crystal, space group, system, theory, remark, result, measured
orthorhombic ordered Ga0.6Al0.4As0.2Sb0.8, "Imm2, No. 44", "+1.5% uniaxial strain along [010], other dimensions held", GW (G₀W₀@HSE06), -, calculated band gap 1.04 eV, -
monoclinic NaAsTi2O6, "C2/m, No. 12", -, HSE, -, calculated band gap 3.16 eV, -
rhombohedral In3Ga2AsBi4, "R3m, No. 160", -, AM05, -, calculated band gap 0.00 eV, -
RuAlO4, P21/c, -, PBEsol+SOC, -, density of states within about 0.4 eV of the Fermi energy 0.556 states/eV per atom; largest on-site spin moment 0.464 μB; maximum absolute site-resolved orbital moment m_orb 0.016 μB, -
orthorhombic Sr2IrRhN2, "Pmmm, No. 47", -, MACE-MPA-0 (machine-learned potential), -, average volume per atom 18.6 Å³/atom, -
orthorhombic MgZn2Te3, "Imm2, No. 44", -, HSE, -, enthalpy of formation -0.75 eV per atom, -
tetragonal YCo2SiP, "I4mm, No. 107", -, HISS, -, calculated band gap 0.00 eV, -
trigonal La2Ag3NiAl2, "P3m1, No. 156", on the lattice of La2Pd3NiAl2, OFR2, -, density of states within about 0.2 eV of the Fermi energy 0.806 states/eV per atom, -
In4GaPAs4, Imm2, -, GGA-PBEsol, -, "Voigt–Reuss–Hill shear modulus 29.39 GPa; polycrystalline Young's modulus (Hill) 75.74 GPa; Poisson's ratio (Hill) 0.289; Vickers hardness HV from an empirical formula 4.437 GPa; polycrystalline longitudinal sound velocity 4.282 km/s; speed of sound (shear waves, polycrystal) 2.334 km/s", -
MgY3N, Pm-3m, -1.5% biaxial strain in the (001) plane, r²SCAN, "doubtful: the average over energy may be far from the value at the Fermi level itself, and can even change the other way", density of states within about 0.2 eV of the Fermi energy 0.951 states/eV per atom, -
Ba3GeO, Imma, -, HSE, -, calculated minimum direct band gap 0.314 eV, "Ba3GeO (Pnma): optical gap 0.58 eV (at an unstated temperature, by diffuse reflectance, on a polycrystal)"
rhombohedral ordered In0.8Ga0.2P, "R3m, No. 160", -, PET-MAD-S 1.6 (machine-learned potential), -, incompressibility 67 GPa, -